Simulation summary

* Hf3Se2Te4 [P3m1, #156], on the lattice of Ti3Se2Te4: r2SCAN+rVV10 density of states N(E) averaged over approximately EF ± 0.2 eV 0.283 states/eV per atom
* Sb [Pm-3m]: TPSS single-crystal elastic constant C44 8.34 GPa
* ZrGeO4 [I-4m2, #119], +1.5% biaxial strain in the (110) plane: PBEsol+D3(BJ)-ATM strain energy per atom 3.775 meV per atom, average in-plane normal stress (+ tensile, − compressive) 3.262 GPa
* TaAs [I41md], -1.5% biaxial strain in the (001) plane: SevenNet-0+D3(BJ) (machine-learned potential) (remark: without LO-TO splitting) top zone-centre optical mode 237 1/cm; vs expt.: TaAs (I41md): highest zone-centre phonon 261 cm⁻¹ (at room temperature, by polarised Raman scattering, on a single crystal)
* PdNiS2 [Pmm2, #25]: PET-OMat-S (machine-learned potential) incompressibility 97 GPa
* TaMoSTe3 [P3m1, #156], -2.4% uniaxial strain along [1-100]: rev-vdW-DF2 average Poisson strain 0.441 %
* cubic Ag2O [Pn-3m]: r2SCAN+D3(BJ) calculated E_gap 0.3 eV; vs expt.: band gap 1.46 eV
* Pb6SnSe7 [R-3, #148], on the lattice of Pb6SnS7: DFT-PBEsol avg. NN distance rNN 2.912 Å, average nearest-neighbor distance at the 6-coordinate Se site 2.940 Å
* Sr2HfZrO6 [P4/mmm, #123], on the lattice of Ba2HfZrO6: HSE06@PBE calculated smallest direct gap 5.653 eV
* NaYBi [I4/mmm], -4.5% biaxial strain in the (001) plane: rSCAN density of states N(E) averaged over approximately EF ± 0.2 eV 0.542 states/eV per atom
* thortveitite-type Sc2Si2O7: DFT (r2SCAN) atomic volume 12 Å³/atom; vs expt.: volume 11.47 Å³/atom (diffraction)
* Ba2LaTaO6 [R-3, #148]: SevenNet-l3i5 (machine-learned potential) atomic volume 17 Å³/atom
* DyNi2Ga [Pnma, #62]: DFT-PBE (remark: 4f levels left out) calculated band gap on the k-point mesh, which may exceed the true gap (0 if below 0.1 eV) 0.00 eV
* MnMoP2 [P-3m1, #164]: DFT (r2SCAN) calculated E_gap 0.0 eV
* CdCO [I212121], +3% biaxial strain in the (001) plane: DFT-PBEsol (remark: doubtful) density of states N(E) averaged over approximately EF ± 0.2 eV 0.072 states/eV per atom
* Ga6P2AsSb3 [P3m1]: PET-MAD-S 1.6 (machine-learned potential) Hill shear modulus 36.76 GPa, E_Hill 91.45 GPa, single-crystal elastic constant C11 112.0 GPa, single-crystal elastic constant C12 34.46 GPa, single-crystal elastic constant C13 28.98 GPa, single-crystal elastic constant C33 127.4 GPa
* Hg3SeTe2 [I-4m2, #119], on the lattice of Cd3SeTe2: DFT-PBEsol (remark: doubtful) Hill shear modulus 12.86 GPa, E_Hill 35.43 GPa, single-crystal elastic constant C11 71.28 GPa, single-crystal elastic constant C12 31.69 GPa, single-crystal elastic constant C13 43.15 GPa, single-crystal elastic constant C33 57.29 GPa
* InGaN2 [P3m1, #156]: DFT-PBEsol (remark: without LO-TO splitting) top zone-centre optical mode 646 1/cm
* Ga2InN3 [P-3m1, #164]: GW (G0W0 from LDA) calculated smallest direct gap 1.862 eV
* TiMoC [I-4m2, #119], +0.5% biaxial strain in the (001) plane: DFT-PBE unit-cell parameter a 4.288 Å, c-axis length 8.537 Å, density ρ 6.593 g/cm3, avg. NN distance rNN 2.042 Å, minimum first-shell coordination distance d_min of Mo 1.997 Å, longest Mo bond length in the first coordination shell 2.148 Å
* CsCaBr3 [P6_3/mmc, #194]: DFT-PBEsol (remark: without LO-TO splitting) top zone-centre optical mode 281 1/cm
* Pb3C2Ge [P3m1, #156]: PET-OMAD-S (machine-learned potential) enthalpy of formation 1.2 eV atom⁻¹
* L11 PtCo: DFT-PBEsol (remark: not the ground state) density of states N(E) averaged over approximately EF ± 0.4 eV 1.552 states/eV per atom, largest atomic spin magnetic moment 1.829 μB; vs expt.: PtCo (CuAuI type, P4/mmm): ordered moment 1.6 μB (for Co, ordered)
* Ti2IrNiSi4 [Pm, #6]: PET-OMat-S (machine-learned potential) Hill shear modulus 50.24 GPa, E_Hill 136.1 GPa
* K2PdBr4 [P4/mmm, #123]: HSE06@PBE calculated E_gap 2.6 eV; vs expt.: optical gap 1.82 eV (single crystal, 8 K, optical absorption)
* ScIn2GaO6 [R3, #146]: DFT-PBE single-crystal elastic constant C33 226.1 GPa, single-crystal elastic constant C44 63.99 GPa, VRH Poisson's ratio 0.313, polycrystalline longitudinal elastic wave velocity vl 6.471 km s⁻¹, isotropic aggregate VS 3.374 km s⁻¹, Debye temperature derived from elastic moduli 490.7 K
* CuSi2 [I4/mcm, #140]: DFT-PBEsol density of states N(E) averaged over approximately EF ± 0.2 eV 0.413 states/eV per atom
* MoW3Se8, 2D sheet, on the lattice of MoW3S8: DFT-PBEsol IP 5.1 eV
* FeSi-type OsSi [P213]: DFT (r2SCAN) atomic volume 14 Å³/atom; vs expt.: volume 13.22 Å³/atom (diffraction)
* LaYTe6 [Amm2, #38]: DFT (LDA) density of states N(E) averaged over approximately EF ± 0.2 eV 0.274 states/eV per atom
* Mn2ZrGeO6 [R3, #146]: DFT-PBEsol density ρ 5.640 g/cm3, avg. NN distance rNN 1.957 Å, unit-cell parameter a 5.220 Å, c-axis length 13.84 Å, average nearest-neighbor distance at the 6-coordinate Ge site 1.919 Å
* γ-CuBr, +2% biaxial strain in the (001) plane: rev-vdW-DF2 strain energy per atom 1.513 meV per atom, average in-plane normal stress (+ tensile, − compressive) 0.538 GPa